crystal; space group; system; expt.; method; volume [Å³/atom]
ZrV₂S₄Se₂; P3̄m1; (0001)-plane biaxial strain: -0.75%; -; rVV10; 20.6
Ge₂N₂O; Cmc2₁; -; volume 13.68 Å³/atom (diffraction); MACE-MPA-0 (machine-learned potential); 14.2
InGaSb2O8; P-1; -; -; r²SCAN+D3(BJ); 11.4
BaAg₃Ga; I4mm; -; -; r2SCAN; 24.1
Pd2PtAl; P4/mmm; -; -; PET-OMAD-S (machine-learned potential); 14.3
BiGa₂Al₃As₆; P3m1; -; -; HSE06; 24.7
ilmenite-type MgSiO₃; -; uniaxial [0001] strain of +4.5%; unstrained MgSiO3 (R-3): volume 8.75 Å³/atom (diffraction); rigid-ion Morse (force field); 9.6
HfO2; P42/nmc; -; HfO2 (P21/c): volume 11.53 Å³/atom (diffraction); HISS; 10.9